Simulation summary

cesium bismuth bromide perovskite | r2SCANh | theoretical smallest direct band-gap energy Eg,dir: 3.38 eV; vs measured: optical gap 2.58 eV (layered vacancy-ordered triple perovskite, powder, 300 K, diffuse reflectance)
tetragonal Ba4 Ga4 Se12 Sn1 (P-421c) | r2SCAN+rVV10 | theoretical smallest direct band-gap energy Eg,dir: 1.93 eV; vs measured: band gap 2.16 eV (tetragonal)
antifluorite magnesium germanide, r²SCAN-relaxed geometry | B3LYP | theoretical smallest direct band-gap energy Eg,dir: 2.16 eV; vs measured: smallest direct gap 1.6 eV (fluorite, Γ15 to Γ1 transition, from optical spectra)
monoclinic yttrium chloride (YCl3) (C2/m) | vdW-DF3-opt2 | theoretical smallest direct band-gap energy Eg,dir: 4.51 eV
α-lithium oxide | HSE06 | theoretical smallest direct band-gap energy Eg,dir: 7.17 eV
zinc blende indium arsenide, after r2SCAN+rVV10 structural relaxation | B3LYP | theoretical smallest direct band-gap energy Eg,dir: 0.52 eV; vs measured: band gap 0.35 eV (298 K)
tetragonal thallium selenoiodide (Tl6SeI4) (P4/mnc) | r2SCAN0 | theoretical smallest direct band-gap energy Eg,dir: 2.98 eV; vs measured: band gap 1.86 eV (tetragonal, direct)
kesterite copper zinc germanium sulfide, r²SCAN-relaxed geometry | HSE06 | theoretical smallest direct band-gap energy Eg,dir: 1.91 eV; vs measured: band gap 2.25 eV (single crystal, spectroscopic ellipsometry at room temperature)
orthorhombic Se5 Sn1 Sr2 (P21212) | HSE06, corrected for spin-orbit coupling | theoretical smallest direct band-gap energy Eg,dir: 1.89 eV
orthorhombic Ba1 Ho2 O5 Zn1 (Pnma) | HSE06 (remark: 4f levels left out) | theoretical smallest direct band-gap energy Eg,dir: 4.70 eV
orthorhombic Ga1 K1 Se4 Sn1 (I222), after r2SCAN+rVV10 structural relaxation | LC-ωPBE | theoretical smallest direct band-gap energy Eg,dir: 7.59 eV; vs measured: Ga1 K1 Se4 Sn1 (γ, cubic, Pa-3): band gap 2.1 eV
chalcopyrite MgSiP2 (I-42d), on the r2SCAN structure | G0W0@r2SCAN | theoretical smallest direct band-gap energy Eg,dir: 2.34 eV; vs measured: band gap 2.2 eV
β-lithium gallate | r2SCANh | theoretical smallest direct band-gap energy Eg,dir: 4.90 eV; vs measured: band gap 5.6 eV (powder, optical band gap)
tetragonal Cl1 Mo1 Na3 O4 (P4/nmm), r²SCAN-relaxed geometry | DD-RSH-CAM with spin-orbit coupling | theoretical smallest direct band-gap energy Eg,dir: 8.64 eV
defect chalcopyrite mercury thiogallate | r2SCAN+rVV10 | theoretical smallest direct band-gap energy Eg,dir: 2.07 eV; vs measured: smallest direct gap 2.85 eV (single crystal, 300 K, approximate, onset of direct transitions, Schottky barrier photosensitivity spectrum)
rhombohedral cesium germanium chloride, after r2SCAN+rVV10 structural relaxation | PBEsol-1/2 | theoretical smallest direct band-gap energy Eg,dir: 2.84 eV
cubic nickel disulfide, r²SCAN-relaxed geometry | HSE06 | theoretical smallest direct band-gap energy Eg,dir: 2.49 eV
rock salt lithium bromide, r²SCAN-relaxed geometry | G0W0@HSE06 | theoretical smallest direct band-gap energy Eg,dir: 7.89 eV; vs measured: band gap 7.6 eV
orthorhombic BaV2O6·H2O (P212121), r²SCAN-relaxed geometry | r2SCANh | theoretical smallest direct band-gap energy Eg,dir: 4.45 eV
monoclinic B1 Br3 O7 Pb7 (C2/c) | r2SCANh | theoretical smallest direct band-gap energy Eg,dir: 2.96 eV
cubic Cd1 S4 Tm2 (Fd-3m) | HSEsol (remark: 4f levels left out) | theoretical smallest direct band-gap energy Eg,dir: 1.99 eV; vs measured: optical gap 2.4 eV (spinel, approximate, optical absorption)
tetragonal Br6 Te1 Tl2 (P4/mnc), after r2SCAN+rVV10 structural relaxation | CAM-B3LYP | theoretical smallest direct band-gap energy Eg,dir: 5.24 eV; vs measured: optical gap 2.06 eV (optical)
orthorhombic Ba3 Er2 P4 S16 (Pbcn), r²SCAN-relaxed geometry | HSE06 (remark: 4f levels left out) | theoretical smallest direct band-gap energy Eg,dir: 3.43 eV
monoclinic Ge1 In2 Li2 Se6 (Cc), after r2SCAN+rVV10 structural relaxation | G0W0@r2SCAN | theoretical smallest direct band-gap energy Eg,dir: 2.75 eV; vs measured: band gap 2.3 eV